Calculations on Cs8AgAu3Bi4 (C2/m) with PBEsol+D3 yield a calculated band gap Eg of 1.05 eV.

Calculations on Sc2MoMn (P4mm) with DFT-HSE06 yield a calculated band gap Eg of 0.00 eV.

With HISS+SOC, we obtain for the (010) Y2ScGaN4 surface (C2/m) (8.1-Å-thick slab) a calculated band gap Eg of 2.28 eV.

With DFT-HSE06, we obtain for the (11-20) Ta4GaGeC2 surface (P-6m2) (6.3-Å-thick slab) a calculated band gap Eg of 0.00 eV.

Calculations on the (11-20) AuIn2SnBi surface (P3m1) (9.0-Å-thick slab) with DFT-PBEsol yield a calculated band gap Eg of 0.00 eV.

With DFT-r2SCAN, we obtain for a (010) film of Cr2B (about 7 Å thick, with Fe for the outermost Cr) (remark: doubtful) a calculated band gap Eg of 0.00 eV.

With DFT-HSE06, we obtain for CoAl2TeO8 (Cmmm) a calculated band gap Eg of 1.92 eV.

With r2SCAN+rVV10, we obtain for the (010) InGaPAs surface (Pmm2) (18.3-Å-thick slab) a calculated band gap Eg of 0.87 eV.

Experimentally, AsP (alloy, Cmce) has a band gap of 0.23 eV (FTIR absorption). Calculations on AsP (C2/m) with rVV10 yield a calculated band gap Eg of 0.00 eV.

With DFT (LDA), we obtain for Li2BaCaP2 (C2/m) a calculated band gap Eg of 0.52 eV.

Calculations on Nb2V4MoMn (Cmmm) with BEEF-vdW yield a calculated band gap Eg of 0.00 eV.

Calculations on the (110) Y5Te surface (P4/mmm) (13.4-Å-thick slab) with HISS yield a calculated band gap Eg of 0.00 eV.

With DFT-HSE06, we obtain for the (10-10) Sc2GeSe surface (R-3m) (6.6-Å-thick slab) a calculated band gap Eg of 0.00 eV.

With HISS, we obtain for the (10-10) surface of Hf2Mn3Ge (P63/mmc) (8.5 Å film) a calculated band gap Eg of 0.00 eV.

Calculations on the (11-20) Na4AgI5 surface (R-3m) (4.5-Å-thick slab) with DFT-PBEsol yield a calculated band gap Eg of 2.83 eV.

Calculations on Sc2TaNbO8 (Immm) with B1WC yield a calculated band gap Eg of 3.66 eV.

Calculations on a (110) slab of Pt3Cu (slab thickness ca. 10 Å, Miller indices {100} in the underlying cubic lattice, Ni substitution at the outermost Pt positions) with PBEsol+DMFT yield a calculated band gap Eg of 0.00 eV.

Calculations on a sheet of HfZrS2Se2 (Cm) (3 layers) with sX-LDA yield a calculated band gap Eg of 0.96 eV.

Calculations on the (100) Mg2LaInSi surface (I4mm) (8.8-Å-thick slab) with DFT-HSE06 yield a calculated band gap Eg of 0.00 eV.

Calculations on a sheet of Hf4SnS10 (C2/m) (2 layers) with HSE06+D3 yield a calculated band gap Eg of 1.88 eV.

Calculations on BaPbAl4S8 (P422) with DFT-HSE06 yield a calculated band gap Eg of 4.05 eV.

With DFT-HSE06, we obtain for the (101) ZrTa2Si2 surface (P4/mbm) (9.3-Å-thick slab) a calculated band gap Eg of 0.00 eV.

With DFT (LDA), we obtain for AgIn8 (I4/mmm) a calculated band gap Eg of 0.00 eV.

Calculations on AuCu2Zn (Pmm2) with DFT-HSE06 yield a calculated band gap Eg of 0.00 eV.

With DFT-HSE06, we obtain for the (001) surface of Ti2V3C4 (C2/m) (19.0 Å film) a calculated band gap Eg of 0.00 eV.

With DFT-r2SCAN, we obtain for Sr6Al3GaAs8 (P1) a calculated band gap Eg of 1.47 eV.

Calculations on the (101) SrNi4In2 surface (I4/mcm) (11.0-Å-thick slab) with DFT-HSE06 yield a calculated band gap Eg of 0.00 eV.

With HSE03, we obtain for W2Pd3Pt3 (C222) a calculated band gap Eg of 0.00 eV.

Calculations on a (100) slab of Zr2Co2Sn (~11 Å thick, indexed on the ordered crystal's axes, outermost Co replaced by Ir) with DFT-HSE06 yield a calculated band gap Eg of 0.00 eV.

With r2SCAN+rVV10, we obtain for Bi4Se2S (C2/m) a calculated band gap Eg of 0.00 eV.

Calculations on the (110) Rh5Ni surface (P4/mmm) (3.8-Å-thick slab) with HSE12 yield a calculated band gap Eg of 0.00 eV.

With DFT-PBEsol, we obtain for the (100) TiRuAgAl surface (I-4m2) (3.7-Å-thick slab) a calculated band gap Eg of 0.00 eV.